tetragonal Ta2Cu (I4/mcm) / DFT-PBEsol / lowest optical phonon at the zone centre (negative if imaginary): 81.07 cm⁻¹ / resistivity from phonons at 300 K (in the basal plane): 44.07 μΩ cm / resistivity from phonons at 300 K (along c): 37.14 μΩ cm / electron-phonon coupling constant λ: 0.476 / electrons' mean free path at 300 K: 3.737 nm
GaSe (Pnnm) / GW (G0W0@r²SCAN) / calculated band gap: 2.25 eV; vs observed: GaSe (2H epsilon layered hexagonal, P-6m2): band gap 1.96 eV (300 K, photoconductivity spectroscopy)
Ca3SrTa2O9 (P63/m) / r²SCAN+D3(BJ) / volume: 14.6 Å³/atom
tetragonal MgY2Zn (P4/mmm) / DFT-r2SCAN / phonon-limited resistivity at 300 K: 72.7 μΩ cm
orthorhombic MgCd2Zn2S5 (Imm2), +0.5% (001) biaxial strain / PET-OMat-S (machine-learned potential) (remark: without LO-TO splitting) / highest zone-center phonon frequency: 369 cm-1
monoclinic Ca5VO6 (C2/m), +2% strain along the [010] axis, no transverse cell relaxation / MVS (remark: not the ground state) / net magnetic moment: 0.25 μB/atom
triclinic Ba4Si2SeS7 (P1) / DFT-PBEsol / static dielectric constant: 14.2
monoclinic Lu3CuAg2O6 (C2/m) / r²SCAN+rVV10 / energy of mixing from LuCuO2 and LuAgO2 in the R-3m structure: 15.07 meV/atom
cubic Cs2RbRhCl6 (Fm-3m), [110], [001] shear strain component = +1.5% / DFT-r2SCAN / calculated smallest direct gap: 2.148 eV
tetragonal ZnZr3N4 (I4/mmm) / DFT-r2SCAN / density: 7.013 g/cm³ / mean distance to the nearest neighbour: 2.261 Å / lattice constant a: 4.521 Å / lattice constant c: 9.154 Å / mean distance from the Zn site to its 6 nearest neighbours: 2.267 Å
tetragonal LuSbS (I4/mmm) / MACE-MPA-0 (machine-learned potential) / formation energy: -1.19 eV/atom
trigonal La3In2Ge (P-3m1) / DFT (LDA) (remark: doubtful: it includes the strain energy of another functional's geometry) / formation energy: -0.57 eV/atom
cubic Rb2ZnF6 (Fm-3m), constrained to the Rb2HgF6 lattice / DFT-PBEsol (remark: doubtful: a missing or small moment may come from starting with too little spin, or none) / density of states within about 0.2 eV of the Fermi level: 1.180 states/eV per atom
tetragonal Hg2AgAlTe4 (I-42m) / DFT-r2SCAN / density: 6.572 g/cm³ / mean distance to the nearest neighbour: 2.711 Å / lattice constant a: 6.470 Å / lattice constant c: 12.63 Å / mean distance from the Hg site to its 4 nearest neighbours: 2.845 Å
InAl5P4As2 (P3m1) / DFT (LDA) / mean electron effective mass: 0.33 m_e
monoclinic GaBr2I (C2/m), P = 1 GPa / rVV10 / volume: 34.1 Å³/atom
tetragonal NaBaOH (P4/nmm) / sX-LDA / calculated band gap: 2.67 eV
trigonal magnesium hexafluorostannate (P312) / PET-MAD-S 1.6 (machine-learned potential) / elastic constant C44: 54.40 GPa / Poisson's ratio (Hill average): 0.209 / longitudinal speed of sound in a polycrystal: 4.988 km/s / transverse speed of sound in a polycrystal: 3.026 km/s / elastic Debye temperature: 429.6 K
rhombohedral SrCaRh3Zn (R3m) / SG4 / volume: 18.0 Å³/atom
tetragonal NaBVO4 (I-4) / HISS / net magnetic moment: 0.14 μB/atom
orthorhombic Ir2Pt (Immm) / PET-OMAD-S (machine-learned potential) / shear modulus (Hill average): 181.5 GPa / Young's modulus (Hill average): 456.0 GPa / Poisson's ratio (Hill average): 0.257 / longitudinal speed of sound in a polycrystal: 4.975 km/s / transverse speed of sound in a polycrystal: 2.847 km/s / elastic Debye temperature: 387.7 K
tetragonal YLuAl2 (P4/mmm) / DFT-r2SCAN / volume: 22.4 Å³/atom
Pb3CdSSe3 (Cm) / DFT-r2SCAN (remark: doubtful) / mean electron effective mass: 0.23 m_e
PbMg2ZnSe4 (Pm) / DFT-PBEsol / volume: 26.6 Å³/atom
trigonal Ga2Al2N3P (P3m1) / DFT-HSE06 / lowest optical phonon at the zone centre (negative if imaginary): 77.16 cm⁻¹
WAu (Cmme) / DFT-PBEsol / lowest optical phonon at the zone centre (negative if imaginary): -39.86 cm⁻¹
tetragonal Pb2Fe2OS2F2 (I4/mmm), P = 4 GPa / HISS / net magnetic moment: 0.89 μB/atom
orthorhombic CuGaAl2 (Cmcm) / DFT-r2SCAN / volume: 15.6 Å³/atom
tetragonal Ba3Ti2S7 (I4/mmm) / DFT-r2SCAN (remark: doubtful: the gap is so narrow that the bands may be crossed or inverted) / calculated smallest direct gap: 0.351 eV
tetragonal Ba2Sr2CuPdO4Se2 (I-4m2) / MACE-MPA-0 (machine-learned potential) / shear modulus (Hill average): 26.04 GPa / Young's modulus (Hill average): 67.26 GPa / highest zone-centre vibration of the computed cell: 510.0 cm⁻¹ / Poisson's ratio (Hill average): 0.291 / longitudinal speed of sound in a polycrystal: 3.900 km/s / transverse speed of sound in a polycrystal: 2.117 km/s
Pd2Au8InSn (P-1) / HSEsol / density of states within about 0.4 eV of the Fermi level: 0.258 states/eV per atom / energy of mixing from PdAu4In and PdAu4Sn in the C2/m structure: -0.754 meV/atom
monoclinic In2GaAlAs3P (Cm) / DFT-r2SCAN / mean distance from As to its 4 nearest neighbours: 2.535 Å